First-principles data

SCAN gives LiLuNiSi in F-43m (at the lattice parameters of LiScNiSi) a largest spin moment on one atom of 0.000 μB.

HSE06 gives Rb2Ag2TiSe4 in C222 a volume of 29.8 Å³ per atom.

PBEsol gives CdBH5 in C2/c a mean electron mass of 0.54 electron masses.

r2SCAN+SOC gives BaZn2Si in P63/mmc a density of states within about 0.2 eV of the Fermi level of 0.509 states/eV per atom and an energy relative to the R3m structure of 24.44 meV/atom.

r2SCAN+D3(BJ) predicts that VMoN2 in P-6m2 has a density of states within about 0.2 eV of the Fermi level of 0.460 states/eV per atom and a mean Fermi velocity of 4.388 10⁵ m/s.

r2SCAN+D3(BJ) predicts that C48H20Cl4 in P-1 (at 2 GPa) has a volume of 9.2 Å³ per atom. As measured, C48H20Cl4 (P-1) at ambient pressure has a volume of 10.75 Å³/atom (200 K, diffraction).

vdW-DF-cx gives Mg2CdZnTe4 in Cm a volume of 33.3 Å³ per atom.

N12-SX gives MgCeNi2P2 in P-3m1 a calculated band gap of 0.00 eV.

HSE06+D3 predicts that CH3SiNO in Pnma (+2% biaxial strain in the (001) plane) has a longest distance from N to its first shell of neighbours of 1.192 Å and a strain normal to the (001) plane of -2.677 %.

PBEsol gives Ti8FeCo3In4 in P1 a volume of 16.3 Å³ per atom.

rMS-RPBEl gives Mn3Ni in I4/mmm (at 2 GPa) (remark: doubtful) a net moment of 0.61 μB per atom.

r2SCAN predicts that La2TaNbO8 in Pnc2 (at 12 GPa) has a volume of 13.5 Å³ per atom.